DFT results

Q: What does HSE06 give for trigonal Pt9Al2Sn (P-3m1)?
A: The volume is 15.1 Å³ per atom.

Task: estimate the r²SCAN result for ScAl2 (P6/mmm).
Answer: volume 18.2 Å³ per atom

Q: What does r²SCAN give for rhombohedral Ti3Cr2Si2C7 (R3m)?
A: The volume is 11.7 Å³ per atom.

Q: What does PET-OMAD-S (machine-learned potential) give for alpha-vanadium(V) oxide ((100) in-plane biaxial strain of -3%)?
A: The volume is 12.3 Å³ per atom.
Experiment gives unstrained V2O5 (Pmmn) a volume of 12.80 Å³/atom (292 K, diffraction).

Task: estimate the PET-OMat-S (machine-learned potential) result for trigonal CdHgZn2Se4 (P3m1).
Answer: volume 26.9 Å³ per atom

Q: What does PET-OMat-S (machine-learned potential) give for tetragonal CaMg2Pd2 (I4/mmm)?
A: The volume is 21.4 Å³ per atom.

Q: What does HSEsol give for Li2Be2PAs (P4mm)?
A: The volume is 13.4 Å³ per atom.

Task: estimate the GGA-PBEsol result for rock-salt scandium monosulfide.
Answer: volume 17.1 Å³ per atom
Measurements on ScS (Fm-3m) find a volume of 17.23 Å³/atom (diffraction).

Task: estimate the HSE06+D3(BJ) result for trigonal TiPt2S2Se4 (P3m1) ((0001) in-plane biaxial strain of -1%).
Answer: volume 19.1 Å³ per atom

Task: estimate the AM05 result for SnGeSi (P-3m1).
Answer: volume 25.7 Å³ per atom

Task: estimate the r2SCAN+D3(BJ) result for tetragonal YBiO2I2 (P4mm) ((001) in-plane biaxial strain of +2%).
Answer: volume 24.6 Å³ per atom

Q: What does HSE12s give for Mg2Ti4CN (P-3m1)?
A: The volume is 14.7 Å³ per atom.